First-principles data

| compound | space group | case | functional | remark | result | measured |
|---|---|---|---|---|---|---|
| orthorhombic MoWTe4 | Pmma, orthorhombic | neutral V_Mo center, 24-atom cell, from the pure elements | rev-vdW-DF2 | - | E_form 3.0 eV | - |
| SnSi4Ge4C | Cm | - | PBE | - | electronic DOS in a window of about ±0.4 eV centered on the Fermi energy 0.096 states/eV per atom; energy relative to the composition-weighted average of SnSi4Ge5 and SnSi4C5 in their Cm forms 161.6 meV per atom | - |
| tetragonal NbP | I41md, tetragonal | neutral P_Nb center, 36-atom cell, P-rich | PBE | doubtful: it includes the strain energy of another functional's geometry | E_form 2.1 eV | - |
| L10 FeNi | P4/mmm | - | PBEsol | - | volume 11 Å^3/atom | volume = 11.49 Å³/atom (diffraction) |
| cubic GaAuLi2(110) surface | F-43m, cubic | 8.7 Å film | AM05 | - | electronic DOS in a window of about ±0.2 eV centered on the Fermi energy 0.281 states/eV per atom | - |
| trigonal Ga6N5P | P3m1, trigonal | neutral V_Ga center (site 6 of 6), 36-atom cell, from the pure elements | PET-OMat-S (machine-learned potential) | - | E_form 4.7 eV | - |
| Sr2HfRuO6 | I4/m | - | PW91 | - | formation enthalpy -2.8 eV per atom | - |
| tetragonal PbSiC2 | P-4m2, tetragonal | Al_Si center, 1 in 8 | LAK | doubtful: it includes the strain energy of another functional's geometry | ΔE_sub 0.3 eV | - |
| trigonal NbTaHfC3 | P3m1, trigonal | neutral Ta_Hf center, 24-atom cell | LDA | - | electronic DOS in a window of about ±0.4 eV centered on the Fermi energy 0.315 states/eV per atom | - |
| ZrTiO4 | Pmma | - | PBE | - | volume 13 Å^3/atom | - |
| orthorhombic TiZrPb2O6(010) surface | Amm2, orthorhombic | 4.0 Å film | LDA | - | CBM depth below vacuum 3.9 eV | - |
| orthorhombic Al2GaInAs2Sb2 | Fmm2, orthorhombic | - | PET-OMAD-S (machine-learned potential) | - | volume 27 Å^3/atom | - |
| lautite (CuAsS) | Pnma, orthorhombic | - | LDA | doubtful: it includes the strain energy of another functional's geometry | formation enthalpy -0.2 eV per atom | formation enthalpy = -64.3 kJ/mol (at 298 K, by electromotive force measurements) |
| tetragonal TiHfN2 | P4/mmm, tetragonal | - | PBE | - | electronic DOS in a window of about ±0.2 eV centered on the Fermi energy 0.411 states/eV per atom; mean Fermi velocity ⟨vF⟩ 7.349 10⁵ m/s | - |
| Ti2PtNiGe2 | R3m | - | MACE-MPA-0 (machine-learned potential) | - | polycrystalline shear modulus in the Voigt-Reuss-Hill approximation 56.35 GPa; aggregate Young's modulus Y (VRH) 150.1 GPa; elastic constant C11 225.5 GPa; elastic constant C12 111.7 GPa; elastic constant C13 105.8 GPa; elastic constant C33 241.1 GPa | - |
| monoclinic Ge7Si | C2/m, monoclinic | - | HSE06@PBE | - | calculated min. direct gap 0.783 eV | - |